* Ti3Ta2Co4Cu (P4mm): MACE-MPA-0 (machine-learned potential) (remark: doubtful: it relaxed to a cell whose proportions differ from the given one's by over 8%) volume per atom 13.8 A^3/atom
* BaAu5 (P6/mmm), +4.5% uniaxial strain along [1-100]: PET-OMAD-S (machine-learned potential) volume per atom 21.7 A^3/atom [experimental value: unstrained BaAu5 (P6/mmm): volume 21.23 Å³/atom (diffraction)]
* rutile-type IrO2: PBEsol volume per atom 10.6 A^3/atom [experimental value: volume 10.68 Å³/atom (diffraction)]
* SrCaRu2O6 (I-42m), +3% biaxial strain in the (100) plane: MACE-MPA-0 (machine-learned potential) volume per atom 12.5 A^3/atom
* hexagonal CuS: PBEsol volume per atom 16.4 A^3/atom [experimental value: volume 17.01 Å³/atom (diffraction)]
* Cd2Hg3Zn3S8 (P3m1): PBE volume per atom 24.1 A^3/atom
* TaNb2WC2 (P3m1), P3m1 order with 20% unlike pairs: PBE volume per atom 13.7 A^3/atom
* RbLiF2 (C2/c), +2.4% uniaxial strain along [100]: PBEsol volume per atom 15.7 A^3/atom [experimental value: unstrained RbLiF2 (C2/c): volume 15.92 Å³/atom (diffraction)]